DFT results

| compound | space group | case | experiment | theory | remark | theoretical band gap [eV] |
|---|---|---|---|---|---|---|
| ScLuO3 | P3m1 | - | - | GW (G₀W₀@PBE) | doubtful | 4.4 |
| rhombohedral PbSiC2 | R3m, No. 160 | - | - | GW (G₀W₀@PBE) | - | 1.0 |
| thortveitite (Sc2Si2O7) | - | +3% biaxial strain in the (001) plane | - | HSE | - | 6.1 |
| rhombohedral Nb2Ta2ZrN5 | R-3m, No. 166 | - | - | r²SCAN | - | 0.0 |
| monoclinic SnHfO4 | P2/c, No. 13 | -3.6% biaxial strain in the (010) plane, other dimensions held | - | HSE06@PBE | - | 5.6 |
| tetragonal Ti2ZrBa3O9 | P4/mmm, No. 123 | +3% shear strain between [110] and [001] | - | HSE | - | 3.2 |
| tetragonal Li2NaF3 | I4/mmm, No. 139 | - | - | HSE06@PBE | - | 9.5 |
| FeSi-type RuSi | P213 | - | band gap = 0.31 eV (activated resistivity) | r²SCAN | - | 0.3 |
| cubic Cd4S3Se | P-43m, No. 215 | - | - | GLLB-SC | - | 1.9 |
| triclinic K2Si4O9 | P-1, No. 2 | - | - | HSE | - | 6.2 |
| trigonal TiNb5N6 | P-3m1, No. 164 | - | - | GGA-PBE | - | 0.0 |
| Te | Pm-3m | -3.6% biaxial strain in the (001) plane | unstrained Te (helical chains): band gap = 0.33 eV | GGA-PBE | - | 0.0 |
| HfZrCN | Pmn21 | - | - | r²SCAN | - | 0.0 |
| monoclinic SnGeSi4O12 | C2, No. 5 | -1.6% biaxial strain in the (001) plane | - | MS2 | - | 4.0 |
| tetragonal SnBa2Te4 | I4/mmm, No. 139 | - | - | GGA-PBEsol | - | 0.0 |
| cubic BiHfLaKO6 | F-43m, No. 216 | - | - | GGA-PBE | - | 0.0 |
| Ge2SSe | P21/m | -1.5% uniaxial strain along [010] | unstrained Ge2SSe (alloy, Pnma): band gap = 1.28 eV (optical absorption) | HSE06@PBE | - | 1.4 |
| zincblende GaAs | F-43m, No. 216 | - | band gap = 1.4 eV (300 K) | GW (G₀W₀@PBE) | - | 1.3 |
| Heusler MnRh2Ge | Fm-3m | - | - | GGA-PBE | - | 0.0 |
| TiO2 | P42/nmc | on the lattice of HfO2 | TiO2 (TiO2(B)): band gap = 3.0 eV (n-type) | HSE | - | 3.1 |
| rhombohedral GaPt8Lu2Sb | R3m, No. 160 | at 5 GPa | - | GGA-PBEsol | - | 0.0 |
| Fe2CoAu | P4/mmm | -3% biaxial strain in the (110) plane | - | GGA-PBEsol | - | 0.0 |
| trigonal GaIn5P6 | P3m1, No. 156 | +0.75% uniaxial strain along [0001] | - | GGA-PBE | - | 0.5 |
| tetragonal SnTiBa2O6 | P4/mmm, No. 123 | -2% biaxial strain in the (110) plane | - | PBE+U | - | 1.8 |
| tetragonal BaSe3 | P-421m, No. 113 | +3% uniaxial strain along [100], other dimensions held | unstrained BaSe3 (P-421m): band gap = 1.6 eV (powder, optical absorption edge) | HSE | - | 1.7 |
| CaCl2-type PtO2 | - | +2.4% biaxial strain in the (001) plane | PtO2 (P-3m1): band gap = 1.3 eV (film, optical) | GGA-PBE | - | 0.5 |
| cubic CaZrO3 | Pm-3m | at 3 GPa | - | GW (G₀W₀@PBE) | - | 5.2 |
| Zn3P2 | Ia-3 | at 20 GPa | Zn3P2 (tetragonal, P42/nmc) at ambient pressure: band gap = 1.5 eV (direct) | r²SCAN | - | 0.4 |
| cubic AuYNa2I6 | Fm-3m, No. 225 | - | - | HSE | - | 2.2 |
| CdHfCl6 | R-3m | - | - | HSE06@PBE | - | 5.4 |
| monoclinic GeSi2O6 | C2, No. 5 | +2% biaxial strain in the (001) plane | - | HSE06@PBE | - | 6.6 |
| hexagonal GaScO3 | P63/mmc, No. 194 | - | - | HSE | - | 4.7 |